Computed values

Q: What does PBE give for tetragonal MgY2Ni2 [P4/mbm, no. 127]?
A: The enthalpy of formation is -0.38 eV/atom.

Task: estimate the PBE+D3(BJ) result for SnPtSe4 [P-3m1].
Answer: crystallographic density Dx 7.725 g/cm3, nearest-neighbor distance averaged over all atoms 2.627 Å, unit-cell parameter a 3.805 Å, c 21.59 Å and average distance from the Sn site to its 6 nearest neighbors 2.724 Å

Task: estimate the MACE-MPA-0 (machine-learned potential) result for rhombohedral ordered AlP0.6As0.4 [R3m, no. 160] (remark: without LO-TO splitting).
Answer: highest phonon wavenumber at q = 0 (without LO–TO splitting) 434 1/cm

Task: estimate the PBEsol result for Sn2SSeTe2 [C2/m].
Answer: density of states within about 0.4 eV of the Fermi energy 0.325 states/eV per atom

Task: estimate the r2SCAN result for orthorhombic Co2PtNi [Pmmm, no. 47].
Answer: density of states within about 0.2 eV of the Fermi energy 0.781 states/eV per atom, average electron speed at the Fermi level 3.491 10⁵ m/s, spin polarisation of the electronic states near the Fermi level -63.26 % and max. atomic spin moment ms 2.008 Bohr magnetons

Q: What does PBE give for a nanosheet of MoReS4 (+2% equibiaxial in-plane strain)?
A: The density of states within about 0.2 eV of the Fermi energy is 0.573 states/eV per atom, the strain-induced change in total energy is 5.439 meV/atom and the average in-plane stress σ2D (+ tensile, − compressive) is 1.220 N/m.

Q: What does MACE-MPA-0+D3(BJ) (machine-learned potential) give for rhombohedral ordered In0.75Ga0.25Se0.5S0.5 [R3m, no. 160]?
A: The enthalpy of formation is -0.55 eV/atom.

Q: What does PBE+D3(BJ) give for In7P4As3 [Cm] (+2.4% biaxial strain in the (001) plane) (remark: doubtful: the gap is so narrow that the bands may be crossed or inverted)?
A: The computed band-gap energy is 0.03 eV.

Q: What does PBEsol give for a nanosheet of BiIn3Se3Te3 (remark: doubtful: the gap is so narrow that the bands may be inverted)?
A: The electron effective mass is 0.58 m_0.

Q: What does r2SCAN+rVV10 give for cubic MnPtAgGa [F-43m, no. 216] (remark: doubtful: it includes the strain energy of another functional's geometry)?
A: The enthalpy of formation is -0.38 eV/atom.

Experiment gives ZnS (F-43m) a highest zone-centre phonon of 277 cm⁻¹ (Raman scattering at room temperature).
Q: What does PBE+D3 give for zinc-blende ZnS [F-43m] (remark: without LO-TO splitting)?
A: The highest phonon wavenumber at q = 0 (without LO–TO splitting) is 277 1/cm.

When Te2V2O9 (Fdd2) is measured, a = 6.794, b = 28.01, c = 7.218 Å (diffraction, on the paper's own axes).
Q: What does PBE give for orthorhombic Te2V2O9 [Fdd2, no. 43] ((001) biaxial strain, ε = +2%)?
A: The unit-cell parameter a is 7.123 Å, the length of lattice vector b is 29.63 Å, the c is 7.168 Å, the crystallographic density Dx is 4.400 g/cm3, the nearest-neighbor distance averaged over all atoms is 1.790 Å and the d_min(V–first shell) is 1.622 Å.